DFT results

spinel silicon nitride, uniaxially strained by +4.5% along [111] | hybrid DFT (HSE06) | calculated band gap E_g: 4.30 eV [experiment: unstrained Si3N4 (cubic spinel, Fd-3m): band gap 4.8 eV (powder, soft X-ray absorption and emission spectroscopy)]